* chalcopyrite CdGeAs2 [I-42d, #122]: optB88-vdW ΔHf -0.09 eV atom⁻¹; vs experiment: formation enthalpy = -64.8 kJ/mol
* LiAlO2 [R-3m, #166]: MACE-MPA-0 (machine-learned potential) ΔHf -2.62 eV atom⁻¹; vs experiment: LiAlO2 (P41212): formation enthalpy = -1190 kJ/mol (298 K, Kubaschewski's thermochemical tables)